Calculated properties

* orthorhombic HgCd₃Te₄ (#25): hybrid DFT (HSE06) calculated energy band gap 1.06 eV [expt.: Cd0.75Hg0.25Te (alloy, F-43m): optical gap = 1.15 eV (film, electrodeposited as x = 0.72, annealed at 300 C with Hg loss, optical absorption)]
* K2MgH4 (I4/mmm): WC calculated energy band gap 3.41 eV
* tetragonal AgZn₂GaO₄ (#121): HISS calculated energy band gap 2.56 eV
* LiCa2AgI6 (R3): PBEsol0+SOC calculated energy band gap 4.58 eV
* BiMoN3 (Cmcm), -3% biaxial strain in the (001) plane, other dimensions held: hybrid DFT (HSE06) calculated energy band gap 0.97 eV
* monoclinic LiH₂N (#8): DFT-PBEsol calculated energy band gap 2.64 eV
* tetragonal HgPbSe₂ (#115), +3% biaxial strain in the (110) plane, other dimensions held: hybrid DFT (HSE06) calculated energy band gap 0.79 eV
* tetragonal Pt₅GaP (#123), on the lattice of Pt5SnP: hybrid DFT (HSE06) calculated energy band gap 0.00 eV
* monoclinic In₃AlN₂SbP (#8): optPBE-vdW calculated energy band gap 0.00 eV
* trigonal TiMo₃S₂Se₆ (#156), -4.5% biaxial strain in the (0001) plane: DFT (LDA) calculated energy band gap 0.00 eV
* tetrarooseveltite (bismuth arsenate), -1.5% biaxial strain in the (110) plane: DFT (r2SCAN) calculated energy band gap 3.49 eV
* monoclinic palladium selenate (#15), on the lattice of PdSO4: hybrid DFT (HSE06) calculated energy band gap 3.38 eV
* tetragonal lithium peroxide (#136), +1.6% uniaxial strain along [100], other dimensions held: DFT-PBEsol calculated energy band gap 3.18 eV [expt.: unstrained LiO (P63/mmc): optical gap = 3.0 eV (powder, 295 K, UV/Vis diffuse reflectance)]
* CsCdCl3 (P63/mmc): DD-r²SCANH calculated energy band gap 7.02 eV [expt.: CsCdCl3 (hexagonal perovskite, P63/mmc): optical gap = 5.13 eV (nanostructure, diffuse reflectance UV-vis)]
* triclinic LuBr₂Cl (#1), on the lattice of InBr2Cl: r²SCAN+rVV10 calculated energy band gap 4.37 eV
* PbSnSSe (R-3m): SCAN0 calculated energy band gap 0.84 eV
* trigonal SrRu₂O₆ (#162): BLYP calculated energy band gap 0.00 eV [expt.: band gap = 0.4 eV (single crystal, 10 K, Ru L3 RIXS)]
* full-Heusler ScCo₂Sn, at 20 GPa: HISS calculated energy band gap 0.00 eV
* triclinic CuAgCdSnSSe₃ (#1): hybrid DFT (HSE06) calculated energy band gap 0.77 eV
* Mg2ZnSn3O6 (Fmm2): GW (G₀W₀@r²SCAN) calculated energy band gap 2.95 eV
* orthorhombic scandium niobate (#30): r²SCAN+D3(BJ)-ATM calculated energy band gap 3.82 eV [expt.: ScNbO4 (P2/c): optical gap = 4.8 eV (from a fit with excitons, not a Tauc plot, at room temperature, by diffuse reflectance, on a powder)]
* rutile-type zinc fluoride: GLLB-SC calculated energy band gap 6.69 eV [expt.: band gap = 7.0 eV]
* hexagonal Ga₂TeS (#186), +1.6% biaxial strain in the (0001) plane: PBEsol+D3(BJ) calculated energy band gap 0.34 eV
* trigonal Zr₄Si₂CN (#164), -0.75% biaxial strain in the (0001) plane: hybrid DFT (HSE06) calculated energy band gap 0.00 eV